Comparing methods with experiment: volume

KHCO3 (P21/c): calculated: PBE0 13.2 Å³/atom; the RPA on the volume (on r²SCAN's orbitals) 12.58 Å³/atom; r²SCAN+rVV10 12.14 Å³/atom | measured: 12.80 Å³/atom (diffraction)
RbFeCl3·2H2O (Pcca): calculated: r²SCAN+U 15.84 Å³/atom | measured: 15.50 Å³/atom (diffraction)
Ba3SmInS6 (R-3c): calculated: r²SCAN+rVV10 26.8 Å³/atom | measured: 26.45 Å³/atom (153 K, diffraction)
C4H9ClO2S (P21/c): calculated: r²SCAN+rVV10 9.96 Å³/atom | measured: 10.38 Å³/atom (130 K, diffraction)
Lu2Pd2Pb (P4/mbm): calculated: DFT (PBE) 21.91 Å³/atom; r2SCAN meta-GGA 21.28 Å³/atom; WC 20.93 Å³/atom; DFT (PBEsol) 20.86 Å³/atom; PET-OMat-S (machine-learned potential) 21.73 Å³/atom | measured: 21.07 Å³/atom (diffraction)
Na2In2SiS6 (Cc): calculated: DFT (PBE) 26.18 Å³/atom; DFT-LDA 23.46 Å³/atom; r2SCAN meta-GGA 25.26 Å³/atom; HSE06 hybrid DFT 25.59 Å³/atom; PBE0 25.53 Å³/atom | measured: 24.43 Å³/atom (293 K, diffraction)
Na2Te (Fm-3m): calculated: HSE06 hybrid DFT 32.14 Å³/atom; r2SCAN meta-GGA 32.14 Å³/atom; DFT (PBEsol) 31.78 Å³/atom; SevenNet-l3i5 (machine-learned potential) 33.11 Å³/atom; DFT (PBE) 32.86 Å³/atom | measured: 32.60 Å³/atom (diffraction); 32.42 Å³/atom (diffraction)
BeP2O6 (P21/c): calculated: r2SCAN meta-GGA 11.6 Å³/atom | measured: 11.51 Å³/atom (diffraction)